First-principles data

formula	symmetry	functional	result	lab value
hexagonal La4TeS3	P63/mmc	r2SCAN+rVV10	real part of the dielectric function at 633 nm -2.4; imaginary part of the relative permittivity at 633 nm 2.3	-
hexagonal intermetallic LaMg3Ag2	P6/mmm	r2SCAN meta-GGA	L* value 84; color coordinate a* 4; CIELAB b* 8; chroma (C*ab) 9	-
orthorhombic Ti3AgC (titanium silver carbide)	Cmcm	r2SCAN meta-GGA	average partial charge on titanium by Bader partitioning 1.29 e; average partial charge on silver by Bader partitioning -1.63 e; average partial charge on carbon by Bader partitioning -2.23 e	-
tetragonal intermetallic Ca2Pt3AuZn4	P-4m2	r2SCAN meta-GGA	shear modulus 25.9 GPa; tensile modulus 71.7 GPa; Poisson's ratio (μ) 0.39; mass density 10.1 g/cm^3; bulk modulus 102 GPa; elastic anisotropy index Aᵁ 0.29	-
orthorhombic BaEu2CoO5 (barium europium cobalt oxide)	Immm	r2SCAN+U	ρλ figure of merit along the worst transport axis 135 ×10⁻¹⁶ Ω m²; spin polarization of the current 100 %	-
C16H15N3O	P-1	r2SCAN+rVV10	energy separation ΔE to the next valence band 0.12 eV	-
Cu3O2F2	P21/c	r2SCAN meta-GGA	∂Eg/∂p -6.4 meV/GPa; calculated bandgap volume deformation potential αV 0.60 eV; calculated volume deformation potential of the minimum direct band gap 0.52 eV; logarithmic derivative of the magnetic moment with respect to volume 0.29; bulk modulus 93.2 GPa	-
HfTeSe4	P2/m	r2SCAN+rVV10	bulk elastic modulus 32 GPa	-
monoclinic Rb3CrPu2Te6 (rubidium chromium plutonium telluride)	C2/m	r2SCAN+rVV10	formation energy -1.20 eV atom⁻¹	-
tetragonal V5CdK4O15Cl	P4	r2SCAN meta-GGA	energy separation ΔE to the next valence band 0.00 eV	-
orthorhombic BaBi2Ta2O9 (barium bismuth tantalate)	Cmc21	r2SCAN + SOC	energy separation of the spin-split valence bands 0.00 meV; conduction-band spin splitting 8 meV; linear spin-splitting coefficient of the conduction band 0.27 eV Å	-
trigonal Li2ZrP2 (lithium zirconium phosphide)	P-3m1	r2SCAN meta-GGA	formation energy -1.09 eV atom⁻¹	-
BaAs2O6	P63/mcm	r2SCAN meta-GGA	∂Eg/∂p 62.7 meV/GPa; calculated bandgap volume deformation potential αV -7.15 eV; calculated volume deformation potential of the minimum direct band gap -8.31 eV; bulk modulus 114 GPa	-
Rh2CoAl	P4/mmm	r2SCAN meta-GGA	average partial charge on rhodium by Bader partitioning -1.28 e; average partial charge on cobalt by Bader partitioning 0.44 e; average partial charge on aluminum by Bader partitioning 2.11 e	-
SrCd	Pm-3m	r2SCAN meta-GGA	atomic volume 33.0 Å³/atom	volume = 32.07 Å³/atom (diffraction)
orthorhombic RbCuMgSe2 (rubidium copper magnesium selenide)	Cmme	r2SCAN+rVV10	energy separation ΔE to the next valence band 0.16 eV	-
Cd2TeS	P3m1	r2SCAN+rVV10	occupation n_4d per Cd atom 10; VBM-referenced center of mass of the occupied Cd 4d partial DOS -8.52 eV; occupation n_5s per Te atom 1.9; VBM-referenced center of mass of the occupied Te 5s partial DOS -10.93 eV; occupation n_5p per Te atom 5.1; VBM-referenced center of mass of the occupied Te 5p partial DOS -2.12 eV	-
Ba6AmO8	Fm-3m	r2SCAN meta-GGA	Am–O nearest-neighbor distance 2.26 Å; Ba–O nearest-neighbor distance 2.72 Å	-
Sc2S3-type lutetium(III) selenide	-	r2SCAN+rVV10 shifted to the HSE06 gap	static refractive index n(0) 2.59; electronic contribution to the dielectric constant 6.70; refractive index at 589 nm 2.81; long-wavelength birefringence 0.010; 589 nm birefringence 0.004; direct absorption onset at α = 1 μm⁻¹ 2.86 eV	-
hexagonal intermetallic SrLaAl	P63/mmc	r2SCAN meta-GGA	real part of the dielectric function at 633 nm -4.6; imaginary part of the relative permittivity at 633 nm 19	-
orthorhombic SnCuYTe2Se	Cmcm	r2SCAN+rVV10	effective electron mass in the b direction 0.39 mₑ; conduction-band effective mass along a 0.45 mₑ; electron effective mass along the c axis 0.86 mₑ	-
monoclinic Na2HfSnS4 (sodium hafnium tin sulfide)	P2/m	r2SCAN shifted to the HSE06 gap	calculated absorption onset energy minus bandgap 1.32 eV; direct absorption onset at α = 10 μm⁻¹ 2.23 eV; optical absorption coefficient for vertical transitions at a wavelength of 589 nm 3.3 per μm; ideal solar cell efficiency for a 0.5 μm thick absorber with direct absorption only 5.2 %	-
Co5CrO12	P-1	r2SCAN+U+rVV10	net spin moment 0.00 μB per atom	-
monoclinic Ba8AsN4	C2/m	r2SCAN+rVV10	net spin moment 0.06 μB per atom	-